Calculated properties

Within LAK, HfWTi2O8 [Cmmm] is found to have a D(E) averaged from about 0.4 eV below to about 0.4 eV above EF of 0.544 states/eV per atom.
The (110) surface of Hf2ZrTaSi2 [Fmm2] (4.5 Å film) was studied in MACE-MPA-0 (machine-learned potential), where its surface energy equals 1.88 J/m^2.
scheelite-type CaMoO4 [I41/a] was studied in optB88-vdW, where its calculated largest Eg near the Fermi energy equals 3.296 eV and its calculated HOMO-LUMO gap equals 3.296 eV. Experiment gives it a band gap of 4.5 eV (tetragonal scheelite, single crystal, optical absorption).
Within AM05, a (110) slab of TiAuAl [I4mm] (8.3 Å thin film) is found to have a work function Φ of 4.09 eV.
Within DFT-LDA, the (001) surface of CsTl2NbTe4 [I-42m] (13.5 Å film) (remark: doubtful: it includes the strain energy of another functional's geometry) is found to have a surface energy of 0.15 J/m^2.
Ni4Pd [Immm] was studied in HSE06 hybrid DFT (remark: doubtful: the cell isn't fully relaxed), where its calculated electronic band gap equals 0.00 eV.
Within DFT (PBEsol), Zn5STe4 [Imm2] is found to have a B0 of 54 GPa.
A (11-20) slab of MgCdZn3Te5 [R3m] (8.8 Å thin film) was studied in HSE12s, where its VBM depth below vacuum equals 5.94 eV.
Within optPBE-vdW, neutral tellurium on the selenium site (site 2 of 3) in In2Ga2Se3Te [Cm] (48-atom simulation cell, with respect to the elemental phases) (remark: doubtful: it includes the strain energy of another functional's geometry) is found to have a defect formation energy of 0.71 eV.
Within DFT-LDA, a (311) slab of Mg2Si [Fm-3m] (11.4 Å thin film) is found to have a VBM depth below vacuum of 3.79 eV.
Si substituting for Al (site 2 of 3) in MnAl6 [Cmcm] (8.33% Si) was studied in DFT (PBEsol), where its D(E) averaged from about 0.4 eV below to about 0.4 eV above EF equals 0.352 states/eV per atom.
Bi substituting for Sn in Hf6MnSn2 [P-62m] (1 in 6) was studied in TM, where its D(E) averaged from about 0.4 eV below to about 0.4 eV above EF equals 0.884 states/eV per atom.
A neutral H interstitial in SrSc2TiO6 [Pmn21] (40-atom cell) was studied in DD-r2SCANH (remark: doubtful), where its calculated largest Eg near the Fermi energy equals 2.972 eV.
Within r2SCAN+rVV10, LaCN2F [P21/m] is found to have a V/N of 13.3 Å³/atom.
The (110) surface of HfZrMoZn [F-43m] (9.3 Å film) was studied in r2SCAN meta-GGA, where its surface energy equals 1.95 J/m^2.
Mo substituting for Si (site 1 of 3) in 6H-SiC [P63mc] (16.7% Mo) was studied in r2SCAN+rVV10, where its calculated HOMO-LUMO gap equals 0.000 eV.